First-principles data

| Compound | Symmetry | Case | Functional | Result | experiment |
|---|---|---|---|---|---|
| CaCdHg6S8 | P-42m | - | PBE0@PBE | calculated minimum direct band gap 1.665 eV | - |
| BaAl4 | #139 | at 2 GPa | PET-OMat-S (machine-learned potential) | frequency of the lowest Γ-point optical mode (negative values denote imaginary frequencies) 81.63 cm-1 | - |
| Bi2InN3 | P-3m1 | - | PET-OMat-S (machine-learned potential) | bulk modulus 137 GPa | - |
| LuNi2O4 | #12 | - | DFT (r2SCAN) | magnetic moment 0.54 Bohr magnetons per atom | - |
| La6HgInC2 | #123 | - | SevenNet-0 (machine-learned potential) | elastic stiffness coefficient c44 15.61 GPa | - |
| 2H-tungsten diselenide | #194 | - | GW (G₀W₀@PBE) | calculated E_gap 1.23 eV | band gap = 1.2 eV (2H) |
| CsRbSnBr3I3 | C2 | - | rSCAN | harmonic mean of the directional hole effective masses 0.889 m0 | - |
| NaBaHfBiO6 | F-43m | -1.5% uniaxial strain along [110] | DFT (r2SCAN) | density 7.571 g cm⁻³; mean distance to the closest neighbouring atom 2.212 Å; shortest Hf–neighbor distance in the first coordination shell 2.047 Å; maximum distance from Hf to its first-shell neighbors 2.066 Å; average lateral strain 0.422 % | - |